When NbO (niobium monoxide) in Pm-3m is calculated with PBEsol, the density of states within about 0.4 eV of the Fermi level is 0.387 states/eV per atom.
When a (001)-oriented surface of NiAu in C2/m (17.1 Å slab) is calculated with vdW-DF-C09, the work function is 5.06 eV.
When a (110)-oriented surface of TaO2 (tantalum dioxide) in I4_1/amd (4.3 Å slab) is calculated with r2SCAN, the density of states within about 0.2 eV of the Fermi level is 0.359 states/eV per atom.
When Ni2Cu5 in C2/m is calculated with r2SCAN, the volume is 11.1 Å³/atom.
When Cd4Te3S in P-43m is calculated with PBEsol+D3(BJ), the volume is 30.6 Å³/atom.
When Ni2B (dinickel boride) in I4/mcm is calculated with r2SCAN, the formation energy is -0.29 eV/atom. As measured, it has a formation enthalpy of -63.8 kJ/mol (tetragonal, 298 K).
When a (110)-oriented surface of coloradoite (mercury telluride) (14.0 Å slab) is calculated with PBEsol, the ionization energy is 4.83 eV. Experiment gives HgTe (F-43m) an ionisation energy of 5.5 eV (photoelectric threshold).
We ran WC on N replacing O (NO) (site 5 of 6) in ordered Mg0.5Zn0.5O in Cm (16.7% N doping) and found that its net spin moment of the cell is 1 μB and its largest spin moment on one atom is 0.288 μB.
We ran SevenNet-l3i5 (machine-learned potential) on a neutral Ti self-interstitial (Ti_i) in Ti2CSn MAX phase (32-atom supercell, referenced to the pure elements) and found that its formation energy is 3.90 eV.
When a neutral S-on-Se antisite in CuGaSSe in I212121 (32-atom cell, from the pure elements) is calculated with PBE, the formation energy is -0.19 eV.
We ran PBEsol on ordered Si0.5Ge2.5N4 in I-4 and found that its density is 5.426 g/cm³, its mean distance to the nearest neighbour is 1.807 Å, its lattice constant a is 6.773 Å, its lattice constant c is 6.715 Å, its mean distance from Ge to its 4 nearest neighbours is 1.847 Å and its mean distance from Si to its 4 nearest neighbours is 1.756 Å.
We ran PBEsol on a (11-20)-oriented surface of ordered In0.5Ga0.5P0.5As0.5 in P3m1 (6.1 Å slab) and found that its mean distance to the nearest neighbour is 2.408 Å, its distance between the film's outermost nuclei is 4.531 Å and its shortest distance between two atoms is 2.302 Å.
We ran PBE on a (10-10)-oriented surface of YAgPb in P-62m (19.6 Å slab) and found that its mean distance to the nearest neighbour is 2.998 Å, its distance between the film's outermost nuclei is 18.11 Å and its shortest distance between two atoms is 2.856 Å.
We ran PBEsol on SnGeSeTe in R3m and found that its lowest optical phonon at the zone centre (negative if imaginary) is 68.54 cm⁻¹.
When a neutral Si-on-Ge antisite (SiGe) in ordered Ge0.5Si0.5O2 in P-42_1m (24-atom supercell, referenced to the pure elements) is calculated with PBEsol (remark: doubtful), the formation energy is -3.00 eV.
When ZrGeSi4N8 in Pm is calculated with GFN1-xTB (tight binding), the bulk modulus is 126 GPa.
We ran r2SCAN+D3(BJ)-ATM on ordered YTa0.5Nb0.5O4 in C2 and found that its mean electronic relative permittivity is 4.397 and its long-wavelength refractive index (mean over directions) is 2.097.
We ran r2SCAN on a (11-20)-oriented surface of SrAlGe in P-6m2 (12.9 Å slab) and found that its surface energy is 0.84 J/m2.
When ThHfPd6 in P6_3/mmc is calculated with MACE-MPA-0 (machine-learned potential), the shear modulus (Hill average) is 61.97 GPa, the Young's modulus (Hill average) is 165.2 GPa, the elastic constant C11 is 264.9 GPa, the elastic constant C12 is 128.8 GPa, the elastic constant C13 is 115.6 GPa and the elastic constant C33 is 239.8 GPa.
We ran HSE06 on CsRbSnIBr5 in Imm2 and found that its theoretical band gap is 1.79 eV.
When SnPtTe4 in P2/m is calculated with PBE+D3(BJ), the lattice constant a is 5.375 Å, the lattice constant b is 4.142 Å and the lattice constant c is 7.267 Å.
We ran PBE on Ti replacing Zr (TiZr) in ZrO2 (zirconium dioxide) in P4_2/nmc (site fraction 1/8) (remark: doubtful: it includes the strain energy of another functional's geometry) and found that its substitution energy is 1.23 eV.
We ran LDA on YSc2In2N5 in R-3m and found that its formation energy is -1.55 eV/atom.
When a free-standing 2D crystal of ordered Mg0.5Cd0.5Cl2 is calculated with LDA, the ionization energy is 8.20 eV.
We ran rev-vdW-DF2 on a sheet of BN in Fmm2 (2 layers) and found that its theoretical smallest direct gap is 4.341 eV. In the lab, BN (hexagonal (h-BN), P63/mmc) shows a smallest direct gap of 6.45 eV (film, doped, 300 K, photocurrent excitation spectroscopy).
When a (010)-oriented surface of monoclinic hafnia (10.4 Å slab) is calculated with RPBE (remark: doubtful: it includes the strain energy of another functional's geometry), the surface energy is 2.29 J/m2.
When a sheet of HgSbSeS2 is calculated with PBEsol+D3 (remark: doubtful: it includes the strain energy of another functional's geometry), the energy of mixing from HgSbS3 and HgSbSe3 as such sheets is 5.045 meV/atom.
We ran PBE+D3(BJ) on a neutral Se-site vacancy (VSe) in ordered NbS1.5Se0.5 in P3m1 (24-atom supercell, referenced to the pure elements) and found that its formation energy is 2.20 eV.
When a (100)-oriented surface of Ga3P2As in I-4m2 (7.8 Å slab) is calculated with MS2 (remark: doubtful: it includes the strain energy of another functional's geometry), the surface energy is 0.80 J/m2.
We ran PBEsol on a (11-20)-oriented surface of ordered Hg0.5Zn0.5S0.5Se0.5 in R3m (16.3 Å slab) and found that its ionization energy is 5.61 eV.
We ran LDA on a free-standing 2D crystal of α-germanium selenide (number of layers: 2) and found that its ionization energy is 4.77 eV. In experiments on GeSe (orthorhombic layered, Pnma), the ionisation energy is 5.48 eV (XPS).
When a (100)-oriented surface of W2CoB2 in Immm (4.7 Å slab) is calculated with PBEsol, the density of states within about 0.2 eV of the Fermi level is 0.835 states/eV per atom.